Calculated properties

B₆N₃As₂P (P31m); GGA-PBE; aggregate compressional wave velocity VP 9.401 km/s; shear sound speed (polycrystalline) 5.652 km/s; Debye temperature from elastic constants 877.8 K
cubic BaSnO₃; DFT-LDA; aggregate compressional wave velocity VP 6.423 km/s; shear sound speed (polycrystalline) 3.759 km/s; Debye temperature from elastic constants 520.1 K; vs lab value: longitudinal speed of sound 6373 m/s (cubic, ceramic, ultrasonic pulse-echo), transverse speed of sound 3.814 km/s (polycrystal, 95% dense, ultrasonic pulse-echo), Debye temperature 522 K (ceramic, from elastic constants, 95% dense, ultrasonic pulse-echo)
rock salt YN; GGA-PBE; aggregate compressional wave velocity VP 7.445 km/s; shear sound speed (polycrystalline) 4.572 km/s; Debye temperature from elastic constants 612.5 K
AlAs; GGA-PBEsol; aggregate compressional wave velocity VP 5.820 km/s; shear sound speed (polycrystalline) 3.267 km/s; Debye temperature from elastic constants 380.8 K; vs lab value: longitudinal speed of sound 5.7 km/s (approximate, derived from GaAs/AlAs superlattice line frequencies with elastic model, along growth axis, Raman folded acoustic phonons), Debye temperature 417 K (sphalerite)